Computed values

## C4H9NO2Se in P-1
r²SCAN+D3(BJ)-ATM results
volume per atom: 8.9 Å³ per atom

## Ba2CdN2 in I4/mmm, -0.5% uniaxial strain along [110]
r2SCAN results
volume per atom: 24.0 Å³ per atom

## Zr2N2Te in Immm, (001) in-plane biaxial strain of +3%
SOGGA11 results
volume per atom: 20.0 Å³ per atom

## Eu2Au4AgSn3 in P-4m2
r2SCAN results
volume per atom: 24.0 Å³ per atom

## Sn3AgAu4Ca2 in P-4m2
PBEsol results
volume per atom: 22.8 Å³ per atom

## ScI3 in P63/m, P63 before optimization
rVV10 results
volume per atom: 40.9 Å³ per atom

## Ru7Ir5 in P3m1
PBEsol results
volume per atom: 13.6 Å³ per atom

## Fe5Sn in P-3m1
MS-PBEl results
volume per atom: 12.9 Å³ per atom

## 4H-ZnS in P63mc, -0.5% biaxial strain in the (11-20) plane
PBEsol results
volume per atom: 19.1 Å³ per atom
experiment: unstrained ZnS (4-layer polytype, P63mc): volume = 19.81 Å³/atom (diffraction)

## W in Fd-3m
r2SCAN results
volume per atom: 16.6 Å³ per atom
experiment: W (Im-3m): volume = 15.85 Å³/atom (diffraction)

## RuPd3Ir2Si3 in Ima2
PET-OMat-S (machine-learned potential) results
volume per atom: 14.4 Å³ per atom

## Cu6Ni in C2/m, [010] axis strained uniaxially by -1.5%
r2SCAN results
volume per atom: 11.2 Å³ per atom

## AuNi4Ti in F-43m
PBEsol results
volume per atom: 12.1 Å³ per atom

## orthorhombic AlAgO2, [010] axis strained uniaxially by +1%
PBEsol results
volume per atom: 12.7 Å³ per atom
experiment: unstrained AlAgO2 (Pna21): volume = 12.73 Å³/atom (diffraction)

## ZnCu4Zr in F-43m
PET-OMat-S (machine-learned potential) results
volume per atom: 13.9 Å³ per atom

## Al4Cu2Pt in C2/m
EAM (force field) results
remark: doubtful: it relaxed to a cell whose proportions differ from the given one's by over 8%
volume per atom: 14.7 Å³ per atom

## SrB2PtO6 in R-3
PBEsol results
volume per atom: 11.5 Å³ per atom

## Pb3Zn2S3Se2 in Imm2
PET-OMat-S (machine-learned potential) results
volume per atom: 24.5 Å³ per atom

## tetragonal V2ZnO4, (100) in-plane biaxial strain of +2%
MACE-MPA-0 (machine-learned potential) results
volume per atom: 11.5 Å³ per atom
experiment: unstrained V2ZnO4 (Fd-3m): volume = 10.62 Å³/atom (diffraction)

## Ta9Ir in C2/m, +1% uniaxial strain along [010]
SevenNet-l3i5 (machine-learned potential) results
volume per atom: 18.0 Å³ per atom

## C4Cl3CoO4Si in R3
CHGNet 0.3.0+D3(BJ) (machine-learned potential) results
volume per atom: 18.8 Å³ per atom

## Cd2Zn4SeTe5 in P3m1
HSE12s results
volume per atom: 30.0 Å³ per atom

## Co2Ca3O6 in R-3c
MACE-MPA-0 (machine-learned potential) results
volume per atom: 11.7 Å³ per atom

## HfPdAs in P-62m
PBEsol results
volume per atom: 16.6 Å³ per atom

## BaAgAl2 in R-3m
HSE06 results
volume per atom: 27.3 Å³ per atom

## tetragonal SiS2 in I-42d
PET-MAD-S 1.6 (machine-learned potential) results
volume per atom: 22.4 Å³ per atom
experiment: volume = 21.34 Å³/atom (diffraction)

## USi3 in Pm-3m
r²SCAN-L results
volume per atom: 16.3 Å³ per atom
experiment: volume = 16.36 Å³/atom (diffraction)

## AlTi4C2Se in P-6m2
PET-OMAD-S (machine-learned potential) results
volume per atom: 13.4 Å³ per atom

## ZnLi3 in Fm-3m
r2SCAN results
volume per atom: 16.5 Å³ per atom

## Ni2VZrGe4 in P4mm
BEEF-vdW results
volume per atom: 15.3 Å³ per atom

## ZrHf5Sc2N8 in I4/mmm
PBEsol results
volume per atom: 11.3 Å³ per atom

## Hf3MgN4 in I4/mmm
PET-MAD-S 1.6 (machine-learned potential) results
volume per atom: 11.3 Å³ per atom